DFT results

HSE06@PBE gives Ga3AlIn2N6 (space group P31m) a computed band gap of 2.40 eV. DFT-PBE predicts that ScBN2 (space group P3m1) (remark: doubtful: the cell is unstable against strain in DFT) has a second-order elastic constant C11 of -15630 GPa, a second-order elastic constant C12 of 15920 GPa, a second-order elastic constant C13 of 140.0 GPa, a second-order elastic constant C33 of 392.6 GPa and a second-order elastic constant C44 of -1543 GPa. GFN1-xTB (tight binding) gives PbSi9 (space group R3m) (at 2 GPa) a volume per atom of 23.0 Å³ per atom. DFT-r2SCAN predicts that InTe (space group Pm-3m) has a bulk elastic modulus of 42 GPa. In experiments on it, the bulk modulus is 90.2 GPa (8-coordinate, high-pressure phase). r²SCAN+D3(BJ) gives Na4SSe (space group P4/mmm) ((001) plane strained biaxially by -1%) (remark: doubtful) a hole effective mass (harmonic mean over directions) of 1.620 m_0. DFT-r2SCAN gives ZrNb5CN5 (space group P3m1) a density of states within about 0.4 eV of the Fermi energy of 0.261 states/eV per atom. DFT-HSE06 gives HgCdS2 (space group P3m1) (on the lattice of HgZnS2) a computed smallest valence-to-conduction band gap at the same k-point of 1.349 eV. DFT-PBE predicts that sperrylite (PtAs2) has a volume per atom of 18.5 Å³ per atom. Measurements on it find a volume of 17.71 Å³/atom (diffraction). PBE0@PBE gives CdSnS2 (space group R3m) (under uniaxial strain of -0.75% in the [1-100] direction) a computed smallest valence-to-conduction band gap at the same k-point of 1.077 eV. DFT-PBE predicts that Co3Ni2Si10 (space group C2/m) (+1.5% uniaxial strain along [010]) has a maximum first-shell bond length around nickel of 2.359 Å and a ⟨ε⊥⟩ of -0.430 %. PET-OMat-S (machine-learned potential) predicts that Pd2Co2GeSi3 (space group Pm) has a bulk elastic modulus of 159 GPa. DFT-PBE predicts that TaMoN2 (space group C2/m) (-1.6% uniaxial strain along [010]) has a maximum first-shell bond length around tantalum of 2.246 Å and a ⟨ε⊥⟩ of 0.422 %. DFT-PBE gives B3 AgBr ((001) plane strained biaxially by +0.5%) (remark: doubtful) a ⟨ε∞⟩ of 4.411 and a long-wavelength refractive index n∞ averaged over polarisation directions of 2.100. Measurements on unstrained AgBr (Fm-3m) find a refractive index of 2.2 (mid-IR optics). Measurements on unstrained AgBr (NaCl type, Fm-3m) find an electronic permittivity of 4.62. r²SCAN+D3(BJ)-ATM predicts that Ca4GeN4 (space group P2_1/c) ((010) plane strained biaxially by -3%) has a hole effective mass (harmonic mean over directions) of 1.297 m_0. MACE-MPA-0 (machine-learned potential) predicts that Ge2SiN4 (space group Cc) has a formation enthalpy of -0.35 eV atom⁻¹. DFT-r2SCAN gives SiGe3O8 (space group C2) (under uniaxial strain of +2% in the [010] direction) a maximum first-shell bond length around oxygen of 1.750 Å and a ⟨ε⊥⟩ of -0.353 %.